Computed values

Task: estimate the PBE result for a neutral O vacancy (site 1 of 5) in Ba₃Nb₂O₁₅Sr₂Ta₂ (P3m1) (simulation box of 24 atoms) (remark: doubtful: the moment doesn't fit the electron count, so bands are partly filled on this k-mesh).
Answer: calculated widest gap near the Fermi level 2.316 eV and calculated gap between filled and empty levels 0.000 eV

Q: What does r2SCAN give for a neutral Nb vacancy in A15 IrNb₃ (simulation box of 32 atoms)?
A: The mean outward shift of the defect site's first shell of neighbours is -0.029 Å and the largest shift of a host atom is 0.157 Å.

Q: What does r2SCAN give for ordered PbTe₀.₅S₀.₅ (P4/mmm)?
A: The bulk modulus is 50 GPa.

Q: What does rev-vdW-DF2 give for a free-standing 2D crystal of HfO₃Sn (R3̄) (2L)?
A: The ionization potential is 5.21 eV.

In the lab, bulk MoGe2 (phase not stated) shows a band gap of 0 eV (metallic, no gap).
Q: What does PBEsol give for the (1 0 0) surface plane of orthorhombic molybdenum digermanide (thickness t = 9.5 Å)?
A: The calculated band gap is 0.00 eV.

Task: estimate the PBE result for the (1 0 0) surface plane of PtAl₂ (platinum dialuminide) (I4/mcm) (thickness t = 9.1 Å) (remark: doubtful).
Answer: density of states within about 0.2 eV of the Fermi level 0.440 states/eV per atom

Task: estimate the rev-vdW-DF2 result for a (001)-oriented slab of Ge₆NbTa₂ (thickness ≈ 14 Å, indexed as {0001} in the underlying hexagonal cell, Ti substituted for the outermost Ta).
Answer: density of states within about 0.2 eV of the Fermi level 0.699 states/eV per atom

Q: What does rSCAN give for Ga₄Rb₃Se₄Te₄Tl (C222)?
A: The calculated band gap is 1.59 eV.

Q: What does PBEsol give for the (1 0 1) surface plane of FeMn (P4/mmm) (thickness t = 11.9 Å) (remark: doubtful)?
A: The surface energy is 2.93 J/m².

Q: What does r2SCAN give for the (11-20) surface of β-NaS (P63/mmc) (4.5 Å film)?
A: The ionization potential is 3.99 eV.

Q: What does PBE give for the (1 0 1) surface plane of Fe₂GdSb₂ (I4/mmm) (thickness t = 3.8 Å)?
A: The net magnetic moment is 2.44 μB per atom.

Q: What does PBE give for TaSiC2 (P63mc)?
A: The density of states within about 0.4 eV of the Fermi level is 0.271 states/eV per atom.

Q: What does non-SCC DFTB+LJ (tight binding) give for the (112̄0) surface plane of C₇Si (P3m1) (thickness t = 5.3 Å)?
A: The surface energy is -0.43 J/m².

Task: estimate the PBEsol result for the (001) surface of Na4ZnCdS4 (I222) (16.3 Å film).
Answer: ionization potential 4.85 eV

Q: What does PBEsol give for the (112̄0) surface plane of AgTaO₃ (silver tantalate) (R3̄c) (thickness t = 5.5 Å)?
A: The surface energy is 0.76 J/m².

Q: What does PET-OMat-S (machine-learned potential) give for the (001) surface of Na4SnS4 (P-421c) (3.5 Å film)?
A: The surface energy is 0.30 J/m².

Q: What does RPBE give for the (1 0 0) surface plane of Ge₃Si₂Sn (I4̄m2) (4.0-Å-thick slab passivated with hydrogen)?
A: The electron affinity is 2.98 eV.

Q: What does HSE06@PBE give for the (112̄0) surface plane of ZnSiN₂ (zinc silicon nitride) (R3m) (thickness t = 9.2 Å)?
A: The calculated smallest direct gap is 2.470 eV.

Experimentally, GeO2 (P3121) has a band gap of 6.6 eV (hexagonal, quartz type).
Q: What does PBEsol+D3 give for alpha-quartz germanium dioxide?
A: The calculated band gap is 3.00 eV.

Task: estimate the PBEsol result for ordered BiSbS₀.₅Te₂.₅ (Cm).
Answer: volume 31.4 Å³ per atom

Q: What does PET-MAD-S 1.6 (machine-learned potential) give for C₃GeSi₄ (P3m1)?
A: The formation energy is 0.05 eV per atom.

Q: What does PBE+D3(BJ) give for a Sn-for-Sb substitution (next to 1 Al and 3 Ga) in Al₂GaSb₃ (P3m1) (sublattice concentration 1/12)?
A: The substitution energy is 0.76 eV.

In the lab, GeS0.5Se0.5 (alloy, Pnma) shows an ionisation energy of 5.6 eV (XPS).
Q: What does LDA give for a free-standing 2D crystal of ordered GeS₀.₅Se₀.₅ (P2₁/m) (2L)?
A: The ionization potential is 4.94 eV.

Task: estimate the PBE result for the (0 1 0) surface plane of AuPdSn₈ (C222) (thickness t = 11.8 Å).
Answer: mean distance to the nearest neighbour 2.813 Å, distance between the film's outermost nuclei 8.684 Å and shortest distance between two atoms 2.776 Å